1. Y₃InN₄ [Pm3̄m]: LDA bulk elastic modulus 179 GPa
2. CdPb₃O₄ [P4mm]: PBE+D3(BJ) ρ_calc 8.708 g cm⁻³, mean nearest-neighbour distance 2.309 Å, a 4.166 Å, length of lattice vector c 8.767 Å, average of the 4 shortest interatomic distances from the Pb site 2.372 Å
3. Ca₃HfTi₂O₉ [P3̄m1]: MACE-MPA-0 (machine-learned potential) lowest zone-center optical phonon frequency (negative if imaginary) -179.2 cm^-1
4. alpha-germanium(II) selenide, ε_biax = +2% in the (100) plane, all other strains zero: LDA calculated VBM–CBM gap 0.54 eV; vs experimental value: unstrained GeSe (Pnma): band gap = 1.0 eV (single crystal, optical absorption)
5. ZrSiC2 [P63mc]: PW91 conduction-band effective mass 0.24 m₀
6. ScAl₂As₃ [P6̄m2]: PBE mean atomic volume 19.3 Å3/atom
7. ordered Hf₀.₄Ti₀.₆N [I4/mmm], uniaxial [100] strain of +2.25%, laterally clamped: PBEsol density of states N(E) averaged over approximately EF ± 0.2 eV 0.382 states/eV per atom, strain energy 8.041 meV per atom, tension-positive uniaxial stress 11.15 GPa
8. Sn₂CdSeTe₂ [P3m1]: PBEsol lowest zone-center optical phonon frequency (negative if imaginary) 56.43 cm^-1
9. fcc copper: LDA DOS at the Fermi level 0.289 states/eV per atom, avg. Fermi velocity vF 11.13 10⁵ m/s, Voigt–Reuss–Hill shear modulus 64.40 GPa, VRH-averaged elastic modulus E 173.6 GPa, stiffness matrix element C11 234.5 GPa, stiffness matrix element C12 168.2 GPa; vs experimental value: shear modulus = 48.3 GPa (293 K, isotropic aggregate), Young's modulus = 125 GPa (fcc, 298 K), C11 = 169 GPa (cubic, 298 K), C12 = 121.6 GPa (fcc, 300 K, resonant ultrasound spectroscopy)
10. GaAl3N4 [P3m1], -1.5% biaxial strain in the (0001) plane: revPBE+D3(BJ) conduction-band effective mass 0.29 m₀
11. WSiC₂ [Cm], uniaxial [100] strain of +1%, laterally clamped: PBEsol (remark: doubtful: the average over energy may be far from the value at the Fermi level itself, and can even change the other way) density of states N(E) averaged over approximately EF ± 0.4 eV 0.343 states/eV per atom
12. ordered Hf₀.₂₅Zr₀.₇₅O₂ [Amm2], ε_biax = -3% in the (001) plane, all other strains zero: PBEsol directionally averaged hole effective mass (harmonic mean) 1.038 m₀, strain energy 40.78 meV per atom, mean biaxial stress (tension positive) -20.68 GPa